| Formula | Symmetry | Theory | Volume [Å³/atom] | experiment |
|---|---|---|---|---|
| (ClO2F)2(Cl2)(ClF3)2 | P-1 | r²SCAN+rVV10 | 16.8 | - |
| TaNi3 | Pm-3m, no. 221 | r²SCAN | 12.1 | TaNi3 (Pmmn): volume 12.34 Å³/atom (diffraction) |